Benchmark for SrCo2As2 (I4/mmm)

### Lattice constant a
| source | value | notes |
|---|---|---|
| DFT (PBE) | 3.978 Å | calculated |
| DFT (PBEsol) | 3.91 Å | calculated |
| r2SCAN meta-GGA | 3.986 Å | calculated |
| lab | 3.947 Å | ThCr2Si2-type tetragonal, 300 K, powder XRD |
| lab | 3.955 Å | single crystal, single-crystal XRD |
| lab | 3.947 Å | ThCr2Si2-type body-centred tetragonal, diffraction |
| lab | 3.935 Å | - |

### Debye temperature
| source | value | notes |
|---|---|---|
| r2SCAN meta-GGA | 317 K | calculated |
| lab | 322 K | ThCr2Si2-type uncollapsed tetragonal, calorimetric, low-temperature heat capacity |

### Lattice constant c
| source | value | notes |
|---|---|---|
| DFT (PBEsol) | 11.47 Å | calculated |
| DFT (PBE) | 11.63 Å | calculated |
| r2SCAN meta-GGA | 11.38 Å | calculated |
| lab | 11.79 Å | tetragonal ThCr2Si2-type, 7 K, high-energy x-ray powder diffraction |
| lab | 11.801 Å | 295 K, laboratory powder X-ray diffraction |